DFT results

L10 CoPt (P4/mmm), +0.5% uniaxial strain along [001] | hybrid DFT (HSE06) | density of states within about 0.2 eV of the Fermi level 0.422 states/eV per atom | spin polarisation near the Fermi level -45.72 % | largest spin moment on one atom 2.353 μB; vs experiment: CoPt (P4/mmm): ordered moment = 1.7 μB (for Co, on a powder)
YMoN3 (Ama2) | DFT (PBEsol) | hole mass (harmonic mean over directions) 0.823 m_e | median energy of the optical transitions 4.618 eV
Fe2CuAlC (P4/mmm) | PET-OMat-S (machine-learned potential) | bulk modulus 190 GPa
A15 Mo3Pt (Pm-3n) | DFT (r2SCAN) | volume 15.5 Å³/atom; vs experiment: volume = 15.50 Å³/atom (diffraction)
MnPt2Al (Cmmm) | DFT (LDA) (remark: not the ground state) | density of states within about 0.2 eV of the Fermi level 0.521 states/eV per atom | mean Fermi velocity 3.812 10⁵ m/s | spin polarisation near the Fermi level -22.19 % | largest spin moment on one atom 3.418 μB
Sn2S3Se (P-1), biaxially strained by -2.4% in the (001) plane | rev-vdW-DF2 (remark: doubtful) | mean electron effective mass 0.34 m_e
ZrIr2SiGe (I4mm), uniaxial strain ε = -1.5% along [001] | PET-MAD-S 1.6 (machine-learned potential) | energy relative to the unstrained cell 3.691 meV/atom | uniaxial stress, positive in tension -4.808 GPa
Cd2Mg8Se3STe6 (Pm) | DFT (r2SCAN) | formation energy -1.10 eV/atom